HfTi₂Si₃ (space group C2, monoclinic) / SevenNet-0 (machine-learned potential) / heat of formation -0.81 eV atom⁻¹
CdSnSCl2 (space group Cmcm) / DFT (LDA) / heat of formation -0.98 eV atom⁻¹
Fe₅Ga₃ (space group Cmmm, orthorhombic) / PET-OMat-S (machine-learned potential) / heat of formation -0.10 eV atom⁻¹
Mg₃Ir₂RhIn₃ (space group P-62m, hexagonal) / r2SCAN+SOC / heat of formation -0.35 eV atom⁻¹
NiAl3 (space group Pnma) / BEEF-vdW (remark: doubtful: it includes the strain energy of another functional's geometry) / heat of formation -0.39 eV atom⁻¹ [measured: formation enthalpy = -152 kJ/mol (ε, 298 K)]
InBi₂Te₄ (space group R-3m, rhombohedral), nanosheet, 1 layer / HSE06+D3(BJ) (remark: doubtful: it includes the strain energy of another functional's geometry) / heat of formation -0.15 eV atom⁻¹
MgCd₂Se₃ (space group Cc, monoclinic) / PET-OMat-S (machine-learned potential) / heat of formation -0.83 eV atom⁻¹
Sc₃AuO₆ (space group P-1, triclinic) / MACE-MPA-0 (machine-learned potential) / heat of formation -2.78 eV atom⁻¹
L12 YPd3 (space group Pm-3m) / DFT-PBEsol / heat of formation -0.86 eV atom⁻¹ [measured: formation enthalpy = -316 kJ/mol, or -0.8188 eV/atom (direct synthesis calorimetry)]
BaInP (space group P4/nmm, tetragonal) / DFT-PBEsol / heat of formation -0.68 eV atom⁻¹
BaAg₃In (space group I4mm, tetragonal) / r2SCAN+SOC (remark: doubtful: it includes the strain energy of another functional's geometry) / heat of formation -0.25 eV atom⁻¹
RhNi₄ (space group I4/m, tetragonal) / r2SCAN+rVV10 (remark: doubtful: it includes the strain energy of another functional's geometry) / heat of formation 0.00 eV atom⁻¹
Cu₂TiTe₃ (space group P2₁/m, monoclinic) / r2SCAN+SOC (remark: doubtful: it includes the strain energy of another functional's geometry) / heat of formation -0.47 eV atom⁻¹
Mg₄SnTe₅ (space group Imm2, orthorhombic) / DFT-r2SCAN / heat of formation -0.82 eV atom⁻¹
Zr₃Pd₄Sb₂As₂ (space group I-42m, tetragonal) / rSCAN (remark: doubtful: it includes the strain energy of another functional's geometry) / heat of formation -0.80 eV atom⁻¹
WSiGe (space group P3₂12, trigonal) / DFT-PBEsol / heat of formation -0.13 eV atom⁻¹